Calculated properties

As2B2GaSb [#156] / PBEsol / bulk modulus 96 GPa
Ag4CaSb2 [#166] / HSE06 (remark: doubtful: it includes the strain energy of another functional's geometry) / ΔE_f -0.4 eV/atom
BaAg2SiS2Te2 [C2] / HSE06 / electron effective mass m* 0.47 m₀
La2O5Ti [#63] / r2SCAN / ΔE_f -3.5 eV/atom
ordered BeS0.5Se0.5 [#115] / LDA / theoretical lowest direct band-gap energy E_dir 2.464 eV
PtTa7 [#139], -1.5% uniaxial strain along [100] / HSE06 / lowest zone-centre optic mode frequency (negative when imaginary) 97.19 cm^-1
vacancy-ordered double perovskite Br6Cs2Hf [#225] / PBEsol / V/N 35 Å^3/atom
Hg2Zn3S2Te3 [R3m], -1% biaxial strain in the (10-10) plane / r2SCAN / out-of-plane strain ε_⊥ for the (10-10) orientation 1.030 %
ordered Zr1.5Ti0.5Pd [#38] / LDA (remark: doubtful: it includes the strain energy of another functional's geometry) / mixing enthalpy with respect to I4/mmm Zr2Pd and I4/mmm Ti2Pd 26.48 meV atom⁻¹
Ag3Sb [#59], +2.25% biaxial strain in the (010) plane / r2SCAN / V/N 20 Å^3/atom [lab value: unstrained Ag3Sb (Pmmn): volume 19.03 Å³/atom (diffraction)]
Zr6CN5 [R32] / PET-OMat-S (machine-learned potential) (remark: without LO-TO splitting) / ω_max(Γ) 544 cm^-1
CoIrW2 [#139] / PBEsol / θ_D^el 410.9 K
Y2MoNbSi2 [P-4m2] / PBEsol / lowest zone-centre optic mode frequency (negative when imaginary) 133.1 cm^-1
CMgN2 [#194], -3.6% uniaxial strain along [1-100], other dimensions held / HSE06 / theoretical band gap 4.8 eV
ordered ZnSi0.5Ge0.5N2 [#7] / HSE06 / theoretical band gap 4.2 eV
As2CaCdRb2 [#115] / PBEsol / V/N 31 Å^3/atom
Ag3Pt4 [#139] / LDA / density of states N(E) averaged over approximately E_F ± 0.2 eV 1.012 states/eV per atom
Cd2MgSe3 [#164], on the lattice of MgCd2S3 / HSE06 / theoretical band gap 1.1 eV
FH2Li3 [#164] / PBEsol / directional harmonic mean hole mass ⟨1/m_h*⟩⁻¹ 0.999 m₀ / VRH shear modulus G 45.72 GPa / E_VRH 103.3 GPa / elastic modulus C11 112.6 GPa / elastic modulus C12 16.55 GPa
LiO6ScSn2 [#146], +1.2% uniaxial strain along [0001] / HSE06 / average strain perpendicular to the loading direction -0.293 %
Co2NiAl3 [C2/m] / BEEF-vdW / ΔE_f -0.4 eV/atom
ordered Cd0.5Zn0.5Se0.5Te0.5 [#24], at 2 GPa / DD-r2SCANH / theoretical band gap 2.0 eV
MgSc2Ir [P4/mmm] / SCAN+rVV10 (remark: doubtful) / average Fermi velocity 4.085 10⁵ m/s
Cs2SnCl2I2 [I4/mmm], +0.8% biaxial strain in the (100) plane / HISS+SOC / theoretical band gap 2.1 eV [lab value: unstrained Cs2SnCl2I2 (I4/mmm): optical gap 2.62 eV (powder, diffuse reflectance)]